Calculated properties

Q: What does DFT-PBEsol give for the monoclinic BiAuTe4 (1 0 0) surface in P2/m, #10 (film 5.9 angstroms in thickness)?
A: The density of states N(E) averaged over approximately EF ± 0.2 eV is 0.788 states/eV per atom.

Q: What does DFT-PBEsol give for the orthorhombic AuPtLa2 (0 1 0) surface in Amm2, #38 (film 7.9 angstroms in thickness)?
A: The density of states N(E) averaged over approximately EF ± 0.2 eV is 0.769 states/eV per atom.

Q: What does DFT (LDA) give for the hexagonal close-packed Ag (10-10) surface (film 9.9 angstroms in thickness) (remark: doubtful)?
A: The density of states N(E) averaged over approximately EF ± 0.2 eV is 0.245 states/eV per atom.

Task: estimate the DFT (LDA) result for the orthorhombic ordered PtGe0.5Si0.5 (1 0 0) surface in Pmn2_1, #31 (film 5.4 angstroms in thickness).
Answer: density of states N(E) averaged over approximately EF ± 0.2 eV 0.426 states/eV per atom

Q: What does DFT-PBEsol give for the (010) surface of Pt3Ge in C2/m (7.8 Å film)?
A: The density of states N(E) averaged over approximately EF ± 0.2 eV is 0.678 states/eV per atom.

Q: What does DFT-PBE give for the trigonal Cu2Ru4Ta3Ti3 (10-10) surface in P-3m1, #164 (film 3.8 angstroms in thickness)?
A: The density of states N(E) averaged over approximately EF ± 0.2 eV is 0.964 states/eV per atom.

Task: estimate the DFT-PBE result for the monoclinic Pt2SSe2Te (0 1 0) surface in Cm, #8 (film 7.6 angstroms in thickness).
Answer: density of states N(E) averaged over approximately EF ± 0.2 eV 0.563 states/eV per atom

Q: What does DFT-PBE give for W2MoSi6 in Immm (remark: doubtful)?
A: The density of states N(E) averaged over approximately EF ± 0.2 eV is 0.089 states/eV per atom.

Q: What does DFT-PBEsol give for HfTiGe2 in Amm2?
A: The density of states N(E) averaged over approximately EF ± 0.2 eV is 0.454 states/eV per atom and the Fermi-surface average of vF is 4.075 10⁵ m/s.

Task: estimate the MS2 result for trigonal TiHf2CN2 in P-3m1, #164.
Answer: density of states N(E) averaged over approximately EF ± 0.2 eV 0.334 states/eV per atom

Q: What does DFT-PBE give for the (0 0 1) face of geversite (PtSb2) (film 9.8 angstroms in thickness)?
A: The density of states N(E) averaged over approximately EF ± 0.2 eV is 0.366 states/eV per atom.

Task: estimate the DFT (r2SCAN) result for tetragonal Pd2LaSb2 in P4/nmm, #129.
Answer: density of states N(E) averaged over approximately EF ± 0.2 eV 0.349 states/eV per atom

Task: estimate the DFT-PBEsol result for the rhombohedral ZnCuSTe (11-20) surface in R3m, #160 (film 3.8 angstroms in thickness).
Answer: density of states N(E) averaged over approximately EF ± 0.2 eV 0.238 states/eV per atom

Task: estimate the DFT-PBE result for the (100) surface of CoFe in Cmmm (5.6 Å film).
Answer: density of states N(E) averaged over approximately EF ± 0.2 eV 1.078 states/eV per atom, spin polarisation in the vicinity of the Fermi level -66.41 % and largest on-site spin moment 3.059 μ_B

Q: What does DFT-PBE give for the hexagonal AlTi (11-20) surface in P-6m2, #187 (film 4.3 angstroms in thickness)?
A: The density of states N(E) averaged over approximately EF ± 0.2 eV is 1.132 states/eV per atom.

Task: estimate the PBE+D3(BJ) result for the rhombohedral BeGeAs2 (11-20) surface in R3m, #160 (film 5.7 angstroms in thickness).
Answer: density of states N(E) averaged over approximately EF ± 0.2 eV 0.275 states/eV per atom

Q: What does DFT-PBE give for a free-standing 2D crystal of monoclinic NbZrHfTe6 in Cm, #8 (1 ML)?
A: The density of states N(E) averaged over approximately EF ± 0.2 eV is 0.526 states/eV per atom.

Q: What does DFT (r2SCAN) give for the (111) surface of purple plague (AuAl2) in Fm-3m (13.9 Å film)?
A: The density of states N(E) averaged over approximately EF ± 0.2 eV is 0.415 states/eV per atom.

Q: What does DFT (LDA) give for the L12 Fe3Ge (1 1 1) surface (film 6.2 angstroms in thickness) (remark: doubtful)?
A: The density of states N(E) averaged over approximately EF ± 0.2 eV is 0.662 states/eV per atom and the spin polarisation in the vicinity of the Fermi level is -61.35 %.

Task: estimate the WC result for the hexagonal TiSi (10-10) surface in P6_3/mmc, #194 (film 11.8 angstroms in thickness).
Answer: density of states N(E) averaged over approximately EF ± 0.2 eV 0.581 states/eV per atom

Task: estimate the DFT-PBE result for a (100)-oriented film of In4Ba (around 7 angstroms thick, outermost indium swapped out for aluminum) (remark: doubtful).
Answer: density of states N(E) averaged over approximately EF ± 0.2 eV 0.798 states/eV per atom

Q: What does PBE+D3(BJ) give for a free-standing 2D crystal of rhombohedral ScCuAsCl in R3m, #160 (2 ML)?
A: The density of states N(E) averaged over approximately EF ± 0.2 eV is 0.672 states/eV per atom, the spin polarisation in the vicinity of the Fermi level is 18.91 % and the largest on-site spin moment is 0.262 μ_B.

Q: What does DFT (r2SCAN) give for the monoclinic Al2Cu3 (0 0 1) surface in C2/m, #12 (film 15.5 angstroms in thickness)?
A: The density of states N(E) averaged over approximately EF ± 0.2 eV is 0.275 states/eV per atom.

Task: estimate the PBE+D3(BJ) result for the tetragonal Ga4Sr (1 0 0) surface in I4/mmm, #139 (film 4.4 angstroms in thickness) (remark: doubtful).
Answer: density of states N(E) averaged over approximately EF ± 0.2 eV 0.577 states/eV per atom

In experiments on LaMn2Si2 (I4/mmm), the ordered moment is 2.74 μB (for Mn, 4.2 K, neutron powder diffraction).
Task: estimate the DFT-PBE result for LaMn2Si2 in I4/mmm.
Answer: density of states N(E) averaged over approximately EF ± 0.2 eV 0.615 states/eV per atom, spin polarisation in the vicinity of the Fermi level -13.17 % and largest on-site spin moment 1.853 μ_B

Task: estimate the DFT-PBEsol result for the orthorhombic NiCoSi4 (1 0 0) surface in Pmmn, #59 (film 3.8 angstroms in thickness).
Answer: density of states N(E) averaged over approximately EF ± 0.2 eV 0.436 states/eV per atom

Task: estimate the rev-vdW-DF2 result for tetragonal Zn2HfBa in P4/mmm, #123.
Answer: density of states N(E) averaged over approximately EF ± 0.2 eV 0.677 states/eV per atom and Fermi-surface average of vF 3.980 10⁵ m/s

Task: estimate the revPBE result for the tetragonal NbTiO4 (1 0 0) surface in I-4m2, #119 (film 7.8 angstroms in thickness).
Answer: density of states N(E) averaged over approximately EF ± 0.2 eV 0.177 states/eV per atom and largest on-site spin moment 0.001 μ_B

Q: What does DFT-PBE give for trigonal CrMo3N4 in P-3m1, #164 (remark: doubtful)?
A: The density of states N(E) averaged over approximately EF ± 0.2 eV is 0.504 states/eV per atom, the VRH shear modulus G is 215.0 GPa, the E_Hill is 534.5 GPa, the single-crystal elastic constant C11 is 599.1 GPa, the single-crystal elastic constant C12 is 197.2 GPa and the single-crystal elastic constant C13 is 198.0 GPa.

Task: estimate the DFT (r2SCAN) result for the orthorhombic Mo3W2Nb (0 1 0) surface in Cmm2, #35 (film 6.8 angstroms in thickness).
Answer: density of states N(E) averaged over approximately EF ± 0.2 eV 0.828 states/eV per atom

Task: estimate the DFT (LDA) result for monoclinic In2Mg in C2/m, #12.
Answer: density of states N(E) averaged over approximately EF ± 0.2 eV 0.406 states/eV per atom and Fermi-surface average of vF 11.54 10⁵ m/s

Q: What does DFT (r2SCAN) give for HfPtBi in I4mm?
A: The density of states N(E) averaged over approximately EF ± 0.2 eV is 0.427 states/eV per atom and the Fermi-surface average of vF is 6.823 10⁵ m/s.